Calculations on WAl₄C₅ in R3̄m with DFT (PBEsol) yield a volume of 9.7 Å³/atom. Calculations on Al3GaBi4 in P-43m (-1% biaxial strain in the (001) plane) with DFT (PBEsol) yield a volume of 31.6 Å³/atom. Calculations on hexagonal tantalum disilicide with PET-OMAD-S (machine-learned potential) yield a volume of 14.3 Å³/atom. In experiments on it, the volume is 14.47 Å³/atom (diffraction). With r2SCAN+rVV10, we obtain for NbBiBa₂O₆ in Amm2 a volume of 16.6 Å³/atom. Calculations on wurtzite AlN in P63mc (+0.75% biaxial strain in the (0001) plane) with revPBE+D3(BJ) yield a volume of 10.4 Å³/atom. Measurements on unstrained AlN (P63mc) find a volume of 10.43 Å³/atom (diffraction). With r2SCAN+D3(BJ), we obtain for TiHf₂S₆ in C2/m ((001) biaxial strain, ε = +2%) a volume of 21.8 Å³/atom. Calculations on GaIn₂As₃ in I4̄m2 with DFT (PBE) yield a volume of 27.6 Å³/atom. With rev-vdW-DF2, we obtain for ordered WS₀.₅Se₀.₅Te in P3m1 a volume of 22.1 Å³/atom. Calculations on Hg₂Cd₄SeS₅ in P3m1 with Stillinger-Weber (force field) yield a volume of 25.4 Å³/atom. With RPBE, we obtain for SrRh2 in Fd-3m a volume of 20.1 Å³/atom. Calculations on Sn₃HfO₈ in P4̄m2 with DFT (PBEsol) yield a volume of 11.3 Å³/atom. Calculations on boron nitride in Fmm2 (-1.2% axial strain in the [100] direction) with DFT (LDA) yield a volume of 8.8 Å³/atom. In experiments on unstrained BN (F-43m), the volume is 5.91 Å³/atom (diffraction). Calculations on delafossite copper aluminum oxide in R3̄m ((0001) biaxial strain, ε = -2.4%) with rigid-ion Morse (force field) yield a volume of 9.4 Å³/atom. As measured, unstrained CuAlO2 (R-3m) has a volume of 10.04 Å³/atom (diffraction). Calculations on Co₉TiTa₂ in P3̄m1 (+1.2% axial strain in the [0001] direction) with EAM (force field) yield a volume of 12.5 Å³/atom. With PET-OMat-S (machine-learned potential), we obtain for ordered SnS₀.₅Se₀.₅ in R3̄m (at 0.5 gigapascals) a volume of 26.1 Å³/atom. With SCAN, we obtain for Ba₂SbI in P3m1 a volume of 52.8 Å³/atom. Calculations on ordered GaP₀.₅Sb₀.₅ in P4̄m2 ((001) biaxial strain, ε = +0.5%) with PBE+D4 yield a volume of 24.3 Å³/atom. With DFT (PBEsol), we obtain for In₃Ag₂Au₃Pd₄ in P3̄m1 (at 3 gigapascals) a volume of 16.5 Å³/atom. Calculations on coloradoite (mercury telluride) with DFT (r2SCAN) yield a volume of 35.5 Å³/atom. In the lab, it shows a volume of 33.50 Å³/atom (diffraction). With DFT (PBEsol), we obtain for Bi₂Fe₂Rb in I4/mmm (without spin polarization) a volume of 24.5 Å³/atom. With DFT (r2SCAN), we obtain for Ag2InSn in Cmmm (+1% biaxial strain in the (010) plane) a volume of 21.3 Å³/atom. Calculations on Ge3Pb5C5Sn3 in P3m1 with rev-vdW-DF2 yield a volume of 22.3 Å³/atom. Calculations on perovskite-type RbNbO3 in Amm2 with DFT (PBE) yield a volume of 14.6 Å³/atom. Measurements on it find a volume of 13.63 Å³/atom (300 K, diffraction). Calculations on hexagonal La2O3 in P-3m1 with DFT (PBE) yield a volume of 16.7 Å³/atom. In experiments on La2O3 (Ia-3), the volume is 18.62 Å³/atom (diffraction). Calculations on PdMnTe₂ in P3̄m1 (-1% axial strain in the [0001] direction) with SevenNet-0 (machine-learned potential) yield a volume of 22.8 Å³/atom. With PET-MAD-S 1.6 (machine-learned potential), we obtain for ordered Sn₀.₅Si₀.₅O₂ in Pmn2₁ a volume of 9.9 Å³/atom. With DFT (PBEsol), we obtain for face-centered cubic molybdenum a volume of 15.5 Å³/atom. Experiment gives Mo (Im-3m) a volume of 15.58 Å³/atom (diffraction). Calculations on KLaCd2O4 in P4/mmm (-0.5% uniaxial strain along [100]) with SevenNet-0 (machine-learned potential) yield a volume of 16.8 Å³/atom. With rigid-ion Morse (force field), we obtain for ZrSi₃O₈ in R3m (at 1.5 gigapascals) a volume of 20.2 Å³/atom. With DFT (PBEsol), we obtain for Al₆Ru₄EuBa in P6/mmm a volume of 18.1 Å³/atom. Calculations on NaCl-type tin selenide with DFT (PBEsol) yield a volume of 26.3 Å³/atom. Experimentally, it has a volume of 27.27 Å³/atom (diffraction). With PET-MAD-S 1.6 (machine-learned potential), we obtain for WN in P63mc a volume of 11.8 Å³/atom. When WN (P-6m2) is measured, the volume is 10.23 Å³/atom (diffraction).